How well do first-principles methods describe Mn2Te3O8 (C2/c)?

Volume. Calculations give 16.56 Å³/atom with PBE+U, 15.68 Å³/atom with r2SCANh, 15.68 Å³/atom with r2SCAN, 15.27 Å³/atom with r2SCAN+rVV10, 15.88 Å³/atom with r2SCAN+U and 16.01 Å³/atom with HSE06. In the lab it is 15.67 Å³/atom (diffraction).